* Pd3ScMg2 (P4/mmm, No. 123): SG4 D(E) averaged from about 0.2 eV below to about 0.2 eV above EF 0.474 states/eV per atom
* Sn2AgZnSr (I-4m2, No. 119), lattice fixed to that of SrMgAgSn2: r2SCAN D(E) averaged from about 0.2 eV below to about 0.2 eV above EF 0.223 states/eV per atom, Drude ħω_p (rms average over x, y and z) 4.313 eV, intraband plasma energy for polarisation parallel to the basal plane 4.546 eV, bare c-axis plasma frequency ωp,c 3.804 eV, mean ρ0 × λ over crystal directions 24.92 10⁻¹⁶ Ω m², resistivity–mean free path product in the basal plane 22.86 10⁻¹⁶ Ω m²
* InZn2PN4 (I-4, No. 82): optB86b-vdW+U volume per atom 11.4 Å^3/atom
* AlCuAg (Fmmm, No. 69): SevenNet-0 (machine-learned potential) E_form -0.09 eV atom⁻¹
* Mg5CaP4 (P-3m1, No. 164), under biaxial strain of +2.4% in the (0001) plane, other dimensions fixed: PBEsol+D3 calculated direct band gap 1.675 eV
* LaSe2 (Immm), +2.25% biaxial strain in the (010) plane, other dimensions held: PBEsol strain energy 9.005 meV per atom, average in-plane stress (tensile positive) 2.158 GPa
* B2 RuGa (Pm-3m): r2SCAN volume per atom 13.5 Å^3/atom; vs experiment: volume = 13.64 Å³/atom (diffraction)
* HfSe2 (P21/c, No. 14): r2SCAN lowest zone-center optical phonon frequency (negative if imaginary) 51.59 cm-1
* Cd3S2Te (R3m, No. 160): r2SCAN calculated direct band gap 0.413 eV
* Ga3Ni2Co (P4/mmm, No. 123): PBEsol C33 196.3 GPa, C44 101.6 GPa, VRH Poisson's ratio 0.372, longitudinal wave speed cL in a polycrystal 5.274 km/s, transverse acoustic velocity vT in polycrystalline form 2.384 km/s, ΘD (elastic) 352.3 K
* HgLiBr3 (C2/m, No. 12), under biaxial strain of +1% in the (001) plane, other dimensions fixed: PBEsol+D3(BJ) calculated band gap 1.82 eV
* NaK3Se2 (P-4m2, No. 115): optB88-vdW conduction-band effective mass 0.29 m₀